Simulation summary

Crystal; Space group; System; Method; Remark; Mean atomic volume [Å³/atom]; measured
CoNiGe2Si2; R3m; +1% biaxial strain in the (0001) plane; PET-OMat-S (machine-learned potential); -; 14.3; -
TiAu2In; P4/mmm, #123; -; r²SCAN; -; 18.4; TiAu2In (Fm-3m): volume = 17.38 Å³/atom (diffraction)
zirconium monophosphide; P63/mmc, #194; -; PBEsol; -; 18.6; ZrP (Fm-3m): volume = 18.30 Å³/atom (diffraction)
AgCd2GaS2Se2; Cm, #8; -; PBEsol; -; 24.4; -
PbCd3S4; Pm, #6; -; r²SCAN; -; 27.2; -
TiCrP; P-62m; +0.8% biaxial strain in the (0001) plane; HSE06; -; 12.5; unstrained TiCrP (P-62m): volume = 12.96 Å³/atom (diffraction)
C24H56BiI9N4; P-1, #2; -1.5% [010] uniaxial strain; r²SCAN; doubtful: the cell isn't fully relaxed; 12.7; unstrained C24H56BiI9N4 (P-1): volume = 12.49 Å³/atom (290 K, diffraction)
Pd2NiPtGe2; P-4m2, #115; -; SG4; -; 14.4; -
antiperovskite Ca3SnO; Pm-3m; at 1 GPa; optB88-vdW; -; 22.0; Ca3SnO (Pm-3m) at ambient pressure: volume = 22.59 Å³/atom (diffraction)
CO2; P42/mnm; at 2 GPa; r²SCAN+D3(BJ); -; 12.2; CO2 (Pa-3) at ambient pressure: volume = 14.82 Å³/atom (150 K, diffraction)
Mg2Ti4CN; P-3m1; -1% uniaxial strain along [0001]; rMS-RPBEl; -; 15.2; -
V3Mo4; I4/mmm; -; r²SCAN; -; 14.5; -
VFe2Al; Fm-3m; +1% biaxial strain in the (001) plane; SCAN; -; 11.4; -
Ti3Si5C8; P3m1, #156; biaxially strained by -2% in the (11-20) plane; MACE-MPA-0 (machine-learned potential); -; 11.2; -
MnFe3P4; Pmm2, #25; -; PET-OMat-S (machine-learned potential); -; 11.5; -
Co2Ni9As; P4/mmm, #123; -; PBEsol; -; 10.6; -